DFT results

Task: estimate the PBEsol result for C14 W2Co3Si.
Answer: shear modulus 172 GPa and E 436 GPa

Q: What does HSE06 give for La4Mg3O9 in Cmc21?
A: The calculated bandgap energy is 5.07 eV.

Task: estimate the r2SCAN result for a (1 3 0)-oriented surface of Y2NiSn6 in Cmmm (spin polarisation off).
Answer: work function Φ 4.35 eV

As measured, TaN (P6/mmm) has a volume of 11.28 Å³/atom (diffraction).
Q: What does r2SCAN give for tantalum mononitride (TaN) in Pm?
A: The V/N is 11.0 Å³ per atom.

Q: What does HSE06 give for thorium pyrophosphate (ThP2O7) in P212121?
A: The calculated bandgap energy is 7.23 eV.

Q: What does HSE06 give for InAlI3 in P21/c?
A: The calculated bandgap energy is 3.15 eV.

Task: estimate the r²SCAN+rVV10 result for AgCdInSe3 in Cm.
Answer: calculated density 5.67 g/cm^3, energy relative to competing phases 14 meV atom⁻¹ and cohesive energy per atom 3.10 eV per atom

Q: What does r2SCAN give for a (01-12)-oriented surface of Na12Li3CuMg4Mo12O48 in R-3 (remark: may be polar)?
A: The surface energy is 0.64 J m⁻².

Q: What does r²SCAN+D4 give for Li9B10C10 in R-3m?
A: The net magnetic moment μ is 0.00 Bohr magnetons per atom.

Task: estimate the PBEsol result for HfNb3O6 in R-3.
Answer: shear modulus 67 GPa and E 174 GPa

Task: estimate the r2SCAN result for PaSiSe in Immm.
Answer: K0 71 GPa

Q: What does evGW0 from r²SCAN give for Li6Be2O5 in P-1?
A: The smallest direct gap from eigenvalue self-consistent GW0 is 8.93 eV.

Q: What does r2SCAN give for a (1 1 0)-oriented surface of fluorite-type PtGa2?
A: The surface energy is 1.13 J m⁻².

Task: estimate the r2SCAN result for KLa2Te3 in P-3m1.
Answer: V/N 37.4 Å³ per atom

Q: What does r²SCAN+rVV10 give for NaSrZr2Zn6 in R3m?
A: The calculated density is 5.14 g/cm^3, the energy relative to competing phases is 67 meV atom⁻¹, the cohesive energy per atom is 2.76 eV per atom and the electronic density of states at the Fermi level N(EF) is 0.44 per eV per atom.

Q: What does r2SCAN give for Y3Cu4Si4 in Immm?
A: The net magnetic moment μ is 0.00 Bohr magnetons per atom.

Task: estimate the r2SCAN result for the (210) surface of SmNiSn in Pnma (no spin).
Answer: work function Φ 3.53 eV

Q: What does r2SCAN give for Ba3Ga2N4 in Pnna?
A: The calculated bandgap energy is 2.03 eV.

Task: estimate the r2SCAN result for HfTcSi2 in Pbam.
Answer: heat of formation -0.72 eV per atom

Task: estimate the r2SCAN result for α-copper(II) pyrovanadate.
Answer: net magnetic moment μ 0.00 Bohr magnetons per atom

Q: What does r2SCAN give for a (10-12)-oriented surface of Ti2VN3 in P63/mmc?
A: The surface energy is 2.00 J m⁻².

Q: What does r2SCAN give for Co12Ni9Te4 in P4mm?
A: The V/N is 13.6 Å³ per atom.

Task: estimate the r²SCAN+rVV10 result for C3F4 in Pbcn.
Answer: heat of formation -0.81 eV per atom

Q: What does r2SCAN give for a (1 0 1)-oriented surface of Ca3Ga2Te2O12 in P1 (remark: may be polar)?
A: The surface energy is 1.25 J m⁻².